## gas-phase ion-pair formation e⁻ + Si(OMe) → Si⁻ + OCH3⁺ (rearranged) + e⁻
r²SCAN-D4//ωB97X-D3(BJ) results
remark: not checked against measurements
thermochemical threshold E_th(0 K): 10.28 eV

## Ni-terminated δ-Ni2Si(100) with Mg substituted for one first-layer Ni atom, cell edges b₀ < a₀ < c₀
BEEF-vdW on rescaled rev-vdW-DF2 geometries results
remark: the same calculation in rev-vdW-DF2 missed its lab check on pure metals; run without spin, though it may be magnetic
solute segregation energy (zero at the corresponding site 4.4 Å deep, negative where this site is more stable): -1.32 eV

## single Ir atom on free-standing monolayer 1H-MoSe2 with a single Mo vacancy, adsorbed state, relaxed
r²SCAN+rVV10 results
remark: this method missed its lab check
vertical distance from the sheet midplane: 2.41 Å

## HCl attack on a Si(OSiH3)(OH)2-OSiH3 cluster representing SiO2 with Si–O bond rupture in aqueous medium, 3 extra explicit H2O, [preassociated etchant] = 1 M, associative mechanism
ωB97M-V/C-PCM//B3LYP-D4 results
remark: this method missed its lab check; the change with temperature is unreliable
decadic logarithm of the Eyring–Polanyi rate per bond in s⁻¹ at 80 °C with the pre-formed etchant complex at 1 mol dm⁻³: -1.0

## gas-phase dissociation EtC≡CEt → CH3CH2CCCH2CH2 + H, parent molecule: 3-hexyne
ωB97M-V//ωB97X-D3(BJ) results
remark: not checked against measurements
bond dissociation energy at 0 K: 4.32 eV

## bare Mo(110), surface Mo atom (bonded to 10 Mo, and to C of the adsorbate; level with the adsorbate-free surface's top heavy atom; one of 2 alike) beside the adsorbed product of the step InMe3 → InMe2* + Me*, coverage 0.89 per nm²
PBEsol ΔSCF on r²SCAN+rVV10 geometries results
remark: its lab check passed, but had no case like this; the product may have lower forms
BE(Mo 3d5/2) relative to the Fermi edge with single-line experimental calibration: 227.72 eV
Mo 3d5/2 relative binding energy (substrate line set to zero): -0.18 eV

## Zr5GaSn3 (P63/mcm)
DFT-r2SCAN results
a: 8.698 Å
unit cell dimension c: 5.892 Å
measured: a = 8.66, c = 5.879 Å (diffraction)

## N on Se's site beside a vacancy of Se in the same plane in free-standing monolayer 2H-MoSe2
rev-vdW-DF2 results
remark: such values missed their lab check
(+/0) level relative to the valence band maximum: -0.19 eV
(+/0) level's depth below the conduction band minimum: 1.68 eV
CTL (+1/0) w.r.t. vacuum: -5.72 eV
(0/−) level relative to the valence band maximum: 0.61 eV
(0/−) level's depth below the conduction band minimum: 0.88 eV
CTL (0/-1) w.r.t. vacuum: -4.92 eV

## second transition state in the aqueous oxidation of the Si-H bond of SiH3-H by HO2⁻, 3 further explicit waters, etchant at 1 mol/L, multistep oxidation; at this point: H-O forms, Si-H breaks, O-O breaks and H transfer
B3LYP-D4/C-PCM results
distance between the central Si and the leaving H: 1.631 Å
magnitude of the imaginary wavenumber: 663 1/cm

## β-Si3N4 (0001) facet functionalized with NH2 at 6.0/nm² and NH at 6.0/nm², F atom (bonded to N of the surface) of reacted F2 (split into FH2N (with NH2 from the slab, with no bond to the surface) and F (on Si)), coverage = 0.67/nm2
PBEsol ΔSCF on r²SCAN+rVV10 geometries results
remark: not checked against measurements; other products may be lower; less sure, as electrons probably drifted into a level that the hole pulls down
F 1s XPS chemical shift referenced to the F-bonded F atom of gas-phase F2: -6.40 eV

## gaseous Y(NH2)3, name: triamidoyttrium
ωB97M-V without VV10//ωB97X-D3(BJ) results
permanent electric dipole moment: 0.00 D

## amorphous InGaZnO4 (cooled at 3 K/ps), Zn atom (neighbours O at 2.02, 2.04, 2.10 and 2.11 Å; H at 1.76 Å; nearest metal Zn at 2.77 Å; 1.76 Å from the defect) at interstitial H (charge -1; as H on metal; nearest metals Zn at 1.8 Å, In at 2.0 Å, Zn at 2.1 Å, Ga at 3.1 Å and Ga at 3.4 Å)
HSE06 on r²SCAN geometries results
remark: such values missed their lab check; a learned potential made the glass; usually not the lowest form at this charge; includes a lasting rearrangement of the glass
electric quadrupole interaction constant C_Q(⁶⁷Zn): 21.3 MHz
electric-field-gradient (EFG) asymmetry η: 0.19

## gaseous InH(NH3), name: amminehydridoindium
ωB97M-V without VV10//ωB97X-D3(BJ) results
permanent electric dipole moment: 3.76 D

## Σ35 (513)[11-2] symmetric tilt grain boundary in rock-salt TaC
PBEsol + Landauer transport results
remark: the same calculation in r2SCAN missed its lab check on pure metals' clean boundaries
areal resistance: 1.13 fΩ m²
R̄: 54.9 %
G/A (Landauer): 0.4858 ×10¹⁵ S/m²

## Ce-alloyed polar Pca2₁ ZrO2 with Ce on 6.25% of cation sites, (001) film, equibiaxial strain +3%, one SQS realization, cell contents Zr30Ce2O64
HSE06 on r²SCAN+rVV10 geometries results
remark: not checked against measurements
computed VBM–CBM gap (counting any defect levels): 3.80 eV

## amorphous phase of In-Ga-Zn-O with 2:3:1 cation stoichiometry, In atom (bonded to 6 O; 3.58 Å from the defect) at interstitial H (charge +1; as a hydroxyl; nearest metals Ga at 2.6 Å, In at 2.6 Å, Ga at 2.7 Å, In at 2.8 Å and In at 3.0 Å)
HSE06 on r²SCAN geometries results
remark: such values missed their lab check, which had only other elements; a learned potential made the glass
indium-115 quadrupolar coupling C_Q: 220 MHz